Simulation summary

[BLYP] cupric fluoride, freestanding sheet: maximum local spin moment = 0.663 Bohr magnetons
[r2SCAN] Rb₃CrSi₂O₇ (#15): maximum local spin moment = 2.850 Bohr magnetons
[LDA] Mo3VTe8 (P-6m2), +3% biaxial strain in the (0001) plane: maximum local spin moment = 0.911 Bohr magnetons
[HSE06] LiCrOS (#156) (remark: not the ground state): maximum local spin moment = 2.556 Bohr magnetons
[PBEsol] 2H-BaMnO3 (P63/mmc) (remark: not the ground state): maximum local spin moment = 2.685 Bohr magnetons, relative total energy (P63cm phase taken as zero) = 2.380 meV per atom [lab value: ordered moment 1.31 μB (for Mn, 1.7 K, neutron powder diffraction)]
[PW91+U] nickel monoxide (#166), +2.4% equibiaxial strain in (11-20): maximum local spin moment = 1.714 Bohr magnetons [lab value: unstrained NiO (rhombohedral, R-3m): ordered moment 2 μB (for Ni, neutron diffraction)]
[r2SCAN] Ba₂CaIrO₆ (#225), +2.4% [001] uniaxial strain (remark: not the ground state): maximum local spin moment = 0.000 Bohr magnetons
[r2SCAN] Rb₃Co₂F₇ (#42): maximum local spin moment = 2.760 Bohr magnetons